Calculated properties

compound; space group; case; functional; remark; result; experimental value
MgZn4O5; R3m; -; rigid-ion Morse (force field); -; "shear modulus (Hill average) 36.23 GPa; Young's modulus (Hill average) 100.3 GPa; elastic constant C11 216.3 GPa; elastic constant C12 118.1 GPa; elastic constant C13 100.4 GPa; elastic constant C33 233.7 GPa"; -
In2 S1 Te2; R3m; -; DFT (LDA); -; density of states at the Fermi level 0.369 states/eV per atom; -
Nb1 S8 Ta1 W2; Pmm2; -; PBE+D3(BJ); -; formation energy -1.0 eV/atom; -
beta-NaS; P63/mmc; at 6 GPa; DFT-PBE; -; static dielectric constant 7; -
disilicon dinitride oxide; Cmc21; -; GW (G₀W₀@PBE); -; computed band gap 7.1 eV; -
WSe2; -; sheet, on the lattice of PtSe2; HSE03; doubtful: this k-mesh is coarse for a metal; work function 5.2 eV; -
rocksalt sodium bromide; -; +2.4% (001) biaxial strain, out-of-plane dimension fixed; HSE06@PBE; -; computed band gap 5.0 eV; unstrained NaBr (Fm-3m): optical gap = 6.7 eV (lowest absorption peak)
Al1 O6 Ru1 Sc2; R3; -; SevenNet-0 (machine-learned potential); -; formation energy -2.7 eV/atom; -
Co6 Mo1 Ti1; P-6m2; +2.4% (0001) biaxial strain; EAM (force field); -; "energy relative to the unstrained cell 12.37 meV/atom; mean in-plane stress, positive in tension 6.306 GPa"; -
VMoP2; P3m1; -; PET-OMat-S (machine-learned potential); -; formation energy -0.7 eV/atom; -
chalcopyrite silver gallium sulfide; -; I-42d symmetry prior to optimization; WC; -; computed smallest direct gap 0.813 eV; band gap = 2.6 eV (chalcopyrite, direct, approximate)
Ga6P5As; Pmm2; +1.6% biaxial strain in the (100) plane, other dimensions held; HSE06@PBE; -; computed band gap 1.7 eV; -
magnesium sulfide; P63mc; P = 12 GPa; PET-OMat-S (machine-learned potential); -; volume 20 Å³/atom; MgS (Fm-3m) at ambient pressure: volume = 17.61 Å³/atom (diffraction)
Au2 In1; P63/mmc; -; LAK; doubtful: it includes the strain energy of another functional's geometry; formation energy -0.1 eV/atom; -
Se1 Te1 Ti1; -; atomically thin sheet; DFT (LDA); doubtful; work function 5.0 eV; -
Hf1 S2 Se6 Sn3; P3m1; -; PBE+D3(BJ); -; hole mass (harmonic mean over directions) 0.536 m_e; -
GeGaSbTe4; -; sheet, +2.4% biaxial strain in its plane; rSCAN; doubtful; ionization potential 5.4 eV; -
Sr2LaNbO6; P4/mmm; -; MACE-MPA-0 (machine-learned potential); without LO-TO splitting; highest zone-center phonon 741 cm-1; -
Cl3 P3 Sb2 V2; Pmm2; -; DFT-PBE; -; computed band gap 0.0 eV; -
half-Heusler titanium cobalt antimonide; -; P = 4 GPa; DFT-PBEsol; -; computed smallest direct gap 1.867 eV; -
S3 Se1 Sn1 W1; P3m1; -; DFT-PBEsol; doubtful: it includes the strain energy of another functional's geometry; formation energy -0.4 eV/atom; -
Ga1 Sc3 Se1 Te5; -; atomically thin sheet; DFT-r2SCAN; doubtful; work function 5.1 eV; -
Co1 Fe2 Ni1 Pd2; Amm2; -1.5% [010] uniaxial strain; PET-OMat-S (machine-learned potential); -; volume 13 Å³/atom; -
Cr3 O6 Ti1; R3; -; DFT-PBEsol; -; magnetic moment 0.2 μB/atom; -